Computed values

According to PBEsol, C5Mo2TaW2 [P3m1] has an elastic tensor component C33 of 897.7 GPa, an elastic tensor component C44 of 247.9 GPa, a ν_VRH of 0.234, an aggregate compressional wave velocity V_P of 7.362 km/s, a shear sound speed (polycrystalline) of 4.338 km/s and a Debye temperature derived from elastic moduli of 655.2 K.
At the HSE06 level, Cd5CoLa [P4/mmm] (remark: doubtful: the cells may be in different spin or electronic states, so their differences needn't come from the stated change) shows a mean density of states in a window of roughly ±0.2 eV centred on E_F of 0.622 states/eV per atom, a spin polarization around the Fermi energy of -8.23 % and a maximum site-projected spin moment of 2.033 Bohr magnetons.
At the PBEsol level, MoNbSi4 [C2/m] (at p = 3 GPa) (remark: without LO-TO splitting) shows a highest Γ-point phonon frequency of 404 cm^-1.
According to PBEsol+SOC, CoGa2Ni [P4/mmm] has a net spin moment of 0.17 μB per atom.
At the PBEsol level, Rh2Ru4TaW [P4/mmm] shows an elastic tensor component C33 of 455.0 GPa, an elastic tensor component C44 of 238.3 GPa, a ν_VRH of 0.271, an aggregate compressional wave velocity V_P of 6.141 km/s, a shear sound speed (polycrystalline) of 3.443 km/s and a Debye temperature derived from elastic moduli of 472.4 K.
At the r²SCAN+D3(BJ) level, Cd2HgMgTe4 [P-42m] (at p = 1 GPa) shows a volume per atom of 33.5 Å3/atom.
At the r²SCAN+D3(BJ) level, As2NbO10Ta [Amm2] shows a formation enthalpy of -2.02 eV atom⁻¹.
At the PBEsol level, Se6Ti2V [R-3] (with the lattice vectors of SnTi2Se6) shows a mean density of states in a window of roughly ±0.2 eV centred on E_F of 0.603 states/eV per atom, a spin polarization around the Fermi energy of 74.62 % and a maximum site-projected spin moment of 1.714 Bohr magnetons.
At the WC level, Mg3BN3 [P63/m] shows a volume per atom of 10.3 Å3/atom. Measurements on Mg3BN3 (P63/mmc) find a volume of 12.46 Å³/atom (diffraction).
According to HSE06, GeHfV [P4/nmm] has a mean density of states in a window of roughly ±0.2 eV centred on E_F of 0.272 states/eV per atom.
At the HSE06 level, BNi [Cmcm] shows a mean density of states in a window of roughly ±0.2 eV centred on E_F of 0.181 states/eV per atom and an average band velocity magnitude at E_F of 7.557 10⁵ m/s.
According to SOGGA11, Li2AlInSe4 [I-4] has a harmonic average of the effective mass of holes over crystal directions of 0.762 m_0.
At the PBEsol level, Al4S2Se3Te [P1] shows a conduction-band effective mass of 0.38 m_0.
According to PBEsol, Au3PdTi2 [P4mm] (remark: without LO-TO splitting) has a highest Γ-point phonon frequency of 267 cm^-1.
According to HSE06, NaKAuP [Ama2] has a conduction-band effective mass of 0.33 m_0.
At the PET-OMat-S (machine-learned potential) level, Hg3Ni2Zr [P6/mmm] shows a bulk modulus of 111 GPa.
According to r²SCAN, Ag2RhTi [I4/mmm] (at p = 3 GPa) has a volume per atom of 15.4 Å3/atom.
At the r²SCAN+D3(BJ) level, NbPt2S6Se2Ta [Cm] shows a mean separation ⟨d⟩ between niobium and its 8 closest neighbors of 2.643 Å and a mean separation ⟨d⟩ between tantalum and its 8 closest neighbors of 2.638 Å.
According to r²SCAN, Co2YZn3 [Cmmm] has a softest optical mode frequency at q = 0 (negative if unstable) of 28.08 cm^-1.
At the PBEsol level, HfMg2O6Ti [R3] (-1.5% uniaxial strain parallel to [0001]) shows an ε(0) of 21.8.
According to HSE06, SeSn4Te3 [Pmmm] has a calculated electronic band gap of 0.00 eV.
At the GFN1-xTB (tight binding) level, GeSi [P4322] (-1.2% uniaxial strain parallel to [001]) shows a strain energy of 0.844 meV atom⁻¹ and an axial stress under uniaxial loading (tensile positive) of -0.954 GPa.
According to r²SCAN, Pd9InSn2 [P-3m1] has a formation enthalpy of -0.50 eV atom⁻¹.
According to HSE06, Ti6Al2O [Fm-3m] has a softest optical mode frequency at q = 0 (negative if unstable) of 186.9 cm^-1.
According to HSE06, Al3N8Sc5 [P4mm] has an a of 4.381 Å, a lattice constant c of 8.579 Å, a density ρ of 4.213 g/cc and an average nearest-neighbor distance of 2.061 Å.
According to r²SCAN, α-Al4C4Si (+3% [1-100] uniaxial strain, lateral dimensions fixed) (remark: without LO-TO splitting) has a highest Γ-point phonon frequency of 910 cm^-1.
At the PBEsol level, Sr2CaSe3 [P-3m1] shows a harmonic average of the effective mass of holes over crystal directions of 0.390 m_0, a Voigt–Reuss–Hill shear modulus of 30.54 GPa, a Hill-averaged Young's modulus of 75.41 GPa, an elastic tensor component C11 of 85.33 GPa and an elastic tensor component C12 of 24.48 GPa.
At the r²SCAN level, ScMg6Y [P4/mmm] shows a mean density of states in a window of roughly ±0.2 eV centred on E_F of 0.852 states/eV per atom.
At the r²SCAN level, Cs2LiAlCl6 [Fm-3m] (+2.25% biaxial strain in the (111) plane, other dimensions held) shows a softest optical mode frequency at q = 0 (negative if unstable) of -63.09 cm^-1.
At the HSE12 level, Ir [I4/mmm] shows a mean density of states in a window of roughly ±0.2 eV centred on E_F of 0.554 states/eV per atom and an average band velocity magnitude at E_F of 12.35 10⁵ m/s.
According to PBEsol, chalcopyrite Sb2SnZn (ε_biax = +1.5% in the (110) plane, all other strains zero) has a strain energy of 4.678 meV atom⁻¹ and an average in-plane normal stress (+ tensile, − compressive) of 1.576 GPa.
At the r²SCAN level, As2Ga3In2Sb3 [R3m] (+1% (10-10) biaxial strain) shows an ε_zz (z normal to the (10-10) plane) of -0.714 %.